Computed values

When B2 RhIn ((110) in-plane biaxial strain of +1%) is calculated with DFT-r2SCAN, the cell volume per atom is 16.7 Å³/atom. Experimentally, unstrained RhIn (Pm-3m) has a volume of 16.32 Å³/atom (diffraction). We ran DFT (LDA) on HfZrIr2Co2In2 (No. 115) and found that its formation energy is -0.47 eV per atom. When Hf3TiC2O2 (P-3m1) is calculated with DFT-r2SCAN, the mass per unit volume is 11.28 g/cm3, the avg. NN distance rNN is 2.231 angstrom, the a-axis length is 3.160 angstrom, the unit-cell parameter c is 21.76 angstrom and the average distance from the O site to its 6 nearest neighbors is 2.371 angstrom. When Sc2In2GaN5 (R3m) (at 5 GPa) is calculated with DFT-PBEsol (remark: doubtful), the hole effective mass (harmonic mean over directions) is 0.442 m_0. We ran MS0 on GeIn4STe6 (No. 164) and found that its average DOS within approximately ±0.4 eV of the Fermi level is 0.283 states/eV per atom. We ran DFT-r2SCAN on Ag2HgSiSSe3 (Cm) and found that its hole effective mass (harmonic mean over directions) is 0.783 m_0 and its median photon energy hν for optical transitions is 4.389 eV. When SrCu2CdSb2 (No. 164) is calculated with DFT-PBEsol, the minimum optical phonon frequency ω_min at the Γ point (imaginary modes negative) is 49.91 cm-1. When Li2PdS2 (No. 36) is calculated with DFT-PBEsol, the mass per unit volume is 3.880 g/cm3, the avg. NN distance rNN is 2.415 angstrom, the a-axis length is 3.482 angstrom, the b-axis lattice constant is 8.921 angstrom, the unit-cell parameter c is 10.16 angstrom and the average distance from the Li site to the atoms in its nearest-neighbour shell is 2.732 angstrom. When MoP2 (No. 205) is calculated with DFT-HSE06, the net magnetization is 0.77 μB/atom. When PdNb2Te6 (No. 12) (-4.5% strain along [010], no Poisson relaxation) is calculated with rVV10, the calculated band-gap energy is 0.00 eV. We ran DFT (LDA) on ZrTiO4 (No. 47) (uniaxial strain ε = -2.4% along [010]) (remark: doubtful) and found that its electron band mass is 0.90 m_0. We ran HSE06+D3(BJ) on C8H7BrO2 (No. 2) (at a pressure of 2 GPa) (remark: doubtful) and found that its hole effective mass (harmonic mean over directions) is 2.286 m_0. We ran Stillinger-Weber (force field) on Cd2HgZnS4 (Pm) (-3% biaxial strain in the (001) plane) and found that its cell volume per atom is 22.7 Å³/atom. We ran DFT-PBEsol on CaCu2Ga (No. 166) and found that its average DOS within approximately ±0.2 eV of the Fermi level is 0.429 states/eV per atom, its mean magnitude of the group velocity on the Fermi surface is 7.201 10⁵ m/s, its Hill-averaged shear modulus GH is 33.57 GPa, its Young's modulus (Voigt–Reuss–Hill average) is 85.44 GPa, its single-crystal elastic constant C11 is 168.3 GPa and its single-crystal elastic constant C12 is 58.31 GPa. When Rb2TeCl4Br2 (No. 139) (uniaxial strain ε = -0.8% along [110]) is calculated with DFT-HSE06, the calculated band-gap energy is 2.99 eV. When W3GaC2 (No. 194) is calculated with PET-OMAD-S (machine-learned potential), the single-crystal elastic constant C44 is 136.2 GPa, the isotropic Poisson ratio (VRH) is 0.334, the longitudinal acoustic velocity (polycrystalline average) is 4.932 km/s, the polycrystalline transverse sound velocity is 2.463 km/s and the θD from elastic constants is 357.9 K. When W2C (P-31m) is calculated with rSCAN, the reflectivity R(λ = 589 nm) is 51.26 %, the refractive index at 589 nm is 3.376, the k at 589 nm is 2.926, the refractive index at 193 nm is 2.205 and the k at 193 nm is 2.249. When Ti2Co2SiGe (No. 6) (ordering with Pm symmetry, 58% of pairs unlike) is calculated with BEEF-vdW (remark: doubtful: it includes the strain energy of another functional's geometry), the formation energy is -0.66 eV per atom. When MgCu5S3Te3 (P3m1) is calculated with DFT-r2SCAN, the average DOS within approximately ±0.4 eV of the Fermi level is 0.686 states/eV per atom. When Pb4SnS3Se2 (No. 139) (uniaxial strain ε = -1% along [110]) is calculated with DFT-HSE06, the calculated band-gap energy is 0.45 eV. When Zr6Zn7 (No. 166) is calculated with MACE-MPA-0 (machine-learned potential), the K0 is 92 GPa. We ran DFT-PBEsol on BaPd5 (No. 191) (lattice parameters set to BaAu5 values) and found that its average DOS within approximately ±0.2 eV of the Fermi level is 1.122 states/eV per atom. We ran GAM on kesterite-type Cu2HgSnSe4 and found that its cell volume per atom is 27.4 Å³/atom. Experimentally, Cu2HgSnSe4 (I-42m) has a volume of 24.25 Å³/atom (diffraction). When SnZrGe2O8 (No. 111) is calculated with DFT-r2SCAN, the electron band mass is 0.27 m_0.